{"formula": "MoP2", "sg": "Cmc2_1, no. 36", "case": "(010) surface plane, d_slab = 5.6 Å", "xc": "DFT-PBE", "electron work function [eV]": 4.91}
{"formula": "C11b NbSi2", "case": "(001) surface plane, d_slab = 12.2 Å", "xc": "DFT (LDA)", "electron work function [eV]": 4.37, "experimental value": "NbSi2 (P6222): work function 4.2 eV"}
{"formula": "ZnSiCS", "sg": "R3m, no. 160", "case": "freestanding sheet, 5-layer-thick film", "xc": "PBE+D3(BJ)", "remark": "doubtful", "electron work function [eV]": 3.79}
{"formula": "delafossite PdCoO2", "sg": "R-3m", "case": "(11-20) surface, 8.4 Å film", "xc": "DFT (r2SCAN)", "electron work function [eV]": 4.66, "experimental value": "PdCoO2 (R-3m): work function 7.8 eV (single crystal, (0001) face, scanning tunnelling microscopy)"}